{"compound": "InGaNAs", "space_group": "Pmm2", "method": "PBEsol", "volume [Å³/atom]": 18.5}
{"compound": "Bi1 Ge1 Na1 Te3", "space_group": "P3m1", "system": "+2% uniaxial strain along [0001]", "method": "HSE06", "volume [Å³/atom]": 31.2}
{"compound": "Ga1 Mn6 Sn1", "space_group": "P4/mmm", "method": "PBEsol", "remark": "not the ground state; doubtful: the cells may be in different spin or electronic states, so their differences needn't come from the stated change", "volume [Å³/atom]": 12.7}
{"compound": "Mg6S2Se3Te", "space_group": "Pm", "method": "r²SCAN", "volume [Å³/atom]": 26.0}
{"compound": "Li3 Np1 O4", "space_group": "Fmmm", "method": "PBEsol", "volume [Å³/atom]": 10.3}
{"compound": "TiCo2", "space_group": "I41/amd", "method": "SevenNet-l3i5 (machine-learned potential)", "volume [Å³/atom]": 12.2, "experiment": "TiCo2 (Fd-3m): volume 12.55 Å³/atom (diffraction)"}
{"compound": "NbRu5RhAl5", "space_group": "I-4m2", "method": "PBEsol", "volume [Å³/atom]": 13.6}
{"compound": "NaLaTi₂O₆ (sodium lanthanum titanate)", "space_group": "P4/mmm", "system": "+1% biaxial strain in the (100) plane", "method": "PET-OMAD-S (machine-learned potential)", "volume [Å³/atom]": 11.8}
{"compound": "Co1 Ge1 Ni3 Si3", "space_group": "R3", "system": "+3% biaxial strain in the (0001) plane", "method": "SevenNet-l3i5 (machine-learned potential)", "volume [Å³/atom]": 12.1}
{"compound": "cubic Laves phase uranium dialuminide", "system": "+2.4% uniaxial strain along [001]", "method": "LDA", "volume [Å³/atom]": 18.1}
{"compound": "Mg6SnSiNF", "space_group": "F-43m", "system": "-1.6% uniaxial strain along [111]", "method": "optB88-vdW", "volume [Å³/atom]": 16.9}
{"compound": "Ag1 Cu8", "space_group": "P3̄1m", "method": "r²SCAN", "volume [Å³/atom]": 12.2}
{"compound": "Cd4 Pb1 Pd6 Sn1", "space_group": "C2/m", "method": "PET-OMat-S (machine-learned potential)", "volume [Å³/atom]": 18.3}
{"compound": "TlSb2", "space_group": "P6/mmm", "method": "PBEsol", "volume [Å³/atom]": 27.4}
{"compound": "Mo3 Se3 Ta1 Te5", "space_group": "P3m1", "method": "rev-vdW-DF2", "volume [Å³/atom]": 23.7}
{"compound": "S1 Se5 Si5", "space_group": "Cm", "method": "PET-OMAD-S (machine-learned potential)", "volume [Å³/atom]": 19.6}
{"compound": "Mo2 V1", "space_group": "I4/mmm", "method": "SevenNet-0 (machine-learned potential)", "volume [Å³/atom]": 15.0}
{"compound": "Cu2 Se3", "space_group": "Cmcm", "system": "+1.6% biaxial strain in the (010) plane", "method": "rev-vdW-DF2", "volume [Å³/atom]": 21.3}
{"compound": "As1 In3 Sb2", "space_group": "I4̄m2", "method": "r²SCAN", "volume [Å³/atom]": 32.9}
{"compound": "Co4 Cu1 Mo1", "space_group": "I422", "method": "PET-OMat-S (machine-learned potential)", "volume [Å³/atom]": 12.5}
{"compound": "Cu1 Na1 Se1", "space_group": "Cmme", "system": "+1% biaxial strain in the (001) plane", "method": "MACE-MPA-0 (machine-learned potential)", "remark": "doubtful: it relaxed to a cell whose proportions differ from the given one's by over 8%", "volume [Å³/atom]": 25.4, "experiment": "unstrained Cu1 Na1 Se1 (P4/nmm): volume 19.11 Å³/atom (diffraction)"}
{"compound": "Fe7 Pd9", "space_group": "I4/mmm", "method": "SevenNet-l3i5 (machine-learned potential)", "remark": "not the ground state; doubtful: it relaxed to a cell whose proportions differ from the given one's by over 8%", "volume [Å³/atom]": 14.1}
{"compound": "Ag4 La3 Pd4", "space_group": "Immm", "method": "r²SCAN", "volume [Å³/atom]": 22.0}
{"compound": "Br1 Ca1 O6 Rh1", "space_group": "P312", "method": "PBEsol", "volume [Å³/atom]": 12.4}